DFT results

Calculations on L12 TiPd3 (on the lattice of TiZn3) with MACE-MPA-0 (machine-learned potential) yield an incompressibility of 190 GPa.
Calculations on Fe1 O4 V1 (Cmmm) with MACE-MPA-0 (machine-learned potential) yield an incompressibility of 165 GPa. Measurements on Fe1 O4 V1 (P2/c) find a bulk modulus of 174 GPa (high-pressure powder XRD).
Calculations on Al1 Ga2 In3 N6 (P3m1) with GFN1-xTB (tight binding) yield an incompressibility of 86 GPa.
Calculations on Cd5 S5 Se1 Zn1 (P3m1) with Stillinger-Weber (force field) yield an incompressibility of 66 GPa.
With PET-OMat-S (machine-learned potential), we obtain for Ge1 Ir1 Ni1 Si1 (P2_1/m) an incompressibility of 166 GPa.
With PBEsol, we obtain for As1 Ga3 N1 P1 (P3m1) (on the lattice of Al3NPAs) an incompressibility of 99 GPa.
With SevenNet-l3i5 (machine-learned potential), we obtain for ordered Mg0.25Cd0.25Zn0.5Se (Amm2) an incompressibility of 45 GPa.
Calculations on Bi1 In3 Pd8 (P-6m2) with MACE-MPA-0 (machine-learned potential) yield an incompressibility of 115 GPa.
With GFN1-xTB (tight binding), we obtain for GeSi3 (P-4m2) an incompressibility of 81 GPa.
Calculations on Ag1 Br4 Sc1 (P2/m) with PBE+D3(BJ) yield an incompressibility of 17 GPa.
Calculations on rock-salt CdTe with PBE yield an incompressibility of 47 GPa. Experiment gives it a bulk modulus of 68.7 GPa (6-coordinate, high-pressure phase).
With MACE-MPA-0 (machine-learned potential), we obtain for Ba3ZrSn2O9 (P-3m1) an incompressibility of 136 GPa.
Calculations on rock-salt ScN with r2SCAN yield an incompressibility of 214 GPa. As measured, it has a bulk modulus of 221 GPa (powder, synchrotron XRD in a diamond anvil cell to 53.9 GPa).
With MACE-MPA-0 (machine-learned potential), we obtain for InAuSb2 (P-4m2) an incompressibility of 43 GPa.
Calculations on InScSe3 (P63/mmc) with SevenNet-0 (machine-learned potential) yield an incompressibility of 55 GPa.
With PET-MAD-S 1.6 (machine-learned potential), we obtain for Hf2Nb2C3N (R3m) an incompressibility of 249 GPa.
Calculations on Ge1 S1 Se1 (P3m1) with LDA yield an incompressibility of 40 GPa.
With CHGNet 0.3.0 (machine-learned potential), we obtain for antifluorite Mg2Pb (on the lattice of Mg2Sn) an incompressibility of 35 GPa. When unstrained Mg2Pb (Fm-3m) is measured, the bulk modulus is 38.6 GPa.
Calculations on ordered Sc0.5Al0.5N (P4/mmm) with r2SCAN yield an incompressibility of 232 GPa.
Calculations on CdHgTe2 (P4/mmm) with r2SCAN+rVV10 yield an incompressibility of 57 GPa.
Calculations on β-MgPd3 with MACE-MPA-0 (machine-learned potential) yield an incompressibility of 107 GPa.
Calculations on Hf1 N4 Nb1 Ta2 (P3m1) (P3m1 order with 10% unlike pairs) with MACE-MPA-0 (machine-learned potential) yield an incompressibility of 329 GPa.
With PET-OMat-S (machine-learned potential), we obtain for ZrSi (Fm-3m) (on the lattice of ZrAs) an incompressibility of 96 GPa.
With MACE-MPA-0 (machine-learned potential), we obtain for NiCuSn2 (P3m1) an incompressibility of 86 GPa.